Calculated properties

## Y3Cu3SeS5 (P31m)
optB88-vdW results
theoretical lowest direct band-gap energy E_dir: 0.692 eV

## CuLu3O6 (P-1), +2% uniaxial strain along [100]
DD-r2SCANH+SOC results
theoretical lowest direct band-gap energy E_dir: 2.770 eV

## double perovskite La2MgGeO6
AM05 results
theoretical lowest direct band-gap energy E_dir: 4.568 eV

## ordered Cd0.5Zn0.5Te (Pmm2), -1% biaxial strain in the (001) plane
GGA-PBEsol results
theoretical lowest direct band-gap energy E_dir: 0.836 eV

## ordered AlAs0.25Sb0.75 (P-4m2)
GGA-PBEsol results
theoretical lowest direct band-gap energy E_dir: 0.829 eV

## ordered Sr0.5Ba0.5O2 (C2), on the lattice of SrCaO4
HSE results
theoretical lowest direct band-gap energy E_dir: 4.325 eV

## Y2O2ClI (P4mm)
WC results
theoretical lowest direct band-gap energy E_dir: 3.655 eV

## Ag2CdS4 (I41/a)
HSE results
theoretical lowest direct band-gap energy E_dir: 0.585 eV

## MgCaTe2 (R-3m)
GLLB-SC results
theoretical lowest direct band-gap energy E_dir: 4.130 eV

## ZrMgN2 (R-3m)
GGA-PBEsol results
theoretical lowest direct band-gap energy E_dir: 2.011 eV

## ZnLaMg2P3 (P6_3/mmc)
CAM-B3LYP results
theoretical lowest direct band-gap energy E_dir: 4.817 eV

## KAg3SnSe4 (P-43m)
HSE results
theoretical lowest direct band-gap energy E_dir: 2.048 eV
mh* (harmonic average over directions): 0.775 m_e

## ordered Mg0.8Zn0.2S (R3m), on the lattice of Mg4ZnSe5
HSE results
theoretical lowest direct band-gap energy E_dir: 3.209 eV

## Cd4Se3Te (R3m)
HISS+SOC results
theoretical lowest direct band-gap energy E_dir: 0.929 eV

## Al2InNP2 (I-4m2), -4.5% uniaxial strain along [001], other dimensions held
LDA results
theoretical lowest direct band-gap energy E_dir: 0.521 eV

## ordered Ba0.25Ca0.75Se (P4/mmm), at 2 GPa
HSE results
theoretical lowest direct band-gap energy E_dir: 2.772 eV

## LuAP (Pmc2_1)
HSE results
theoretical lowest direct band-gap energy E_dir: 5.983 eV

## MgCaS2 (Cmcm)
HSE results
theoretical lowest direct band-gap energy E_dir: 4.065 eV

## magnesium cyanamide (R-3m), +3% uniaxial strain along [0001]
GLLB-SC results
theoretical lowest direct band-gap energy E_dir: 6.851 eV

## Ta2BiInO8 (P-1), +0.8% biaxial strain in the (001) plane
RS-DDH+SOC results
theoretical lowest direct band-gap energy E_dir: 4.604 eV

## Sr3Al2O6 (I4/mmm), -0.8% biaxial strain in the (001) plane
B3PW91 results
theoretical lowest direct band-gap energy E_dir: 4.064 eV
expt.: unstrained Sr3Al2O6 (Pa-3): band gap 6.3 eV

## B5N2P2As (R3m)
HSE results
theoretical lowest direct band-gap energy E_dir: 1.416 eV

## chalcopyrite silver gallium telluride
PBE0 results
theoretical lowest direct band-gap energy E_dir: 1.763 eV
expt.: band gap 1.31 eV (chalcopyrite, 300 K, direct)

## Zn2MgO3 (I4/mmm), at 4.5 GPa
BLYP+D3(BJ) results
theoretical lowest direct band-gap energy E_dir: 2.983 eV
expt.: Zn2MgO3 (alloy, P63mc): band gap 3.99 eV (film, optical transmission)

## AlGa4P2As3 (R3m), -1.5% biaxial strain in the (0001) plane
AK13 results
theoretical lowest direct band-gap energy E_dir: 1.974 eV

## LiAgPb2Br6 (R3), on the lattice of LiAgPb2Cl6
LDA results
theoretical lowest direct band-gap energy E_dir: 2.711 eV

## CaAg2S4 (I41/a)
GGA-PBEsol results
remark: doubtful: the gap is so narrow that the bands may be crossed or inverted
theoretical lowest direct band-gap energy E_dir: 0.041 eV

## HfAg2LiNaS4 (P-42m)
DSH results
theoretical lowest direct band-gap energy E_dir: 4.715 eV

## SbNS2Cl6 (Immm), at 1.5 GPa
HISS results
theoretical lowest direct band-gap energy E_dir: 3.243 eV

## Na2SrSnS4 (I-42m)
PBEsol+D3 results
theoretical lowest direct band-gap energy E_dir: 2.348 eV
expt.: Na2SrSnS4 (R3c): band gap 3.12 eV (powder, optical absorption edge)

## Ag2PdNiO4 (P2/m), +2% biaxial strain in the (001) plane, other dimensions held
r2SCAN+rVV10 results
remark: doubtful: the gap is so narrow that the bands may be crossed or inverted
theoretical lowest direct band-gap energy E_dir: 0.584 eV

## Ag2H6N2IBr (Pm)
r2SCAN+D4 results
theoretical lowest direct band-gap energy E_dir: 2.669 eV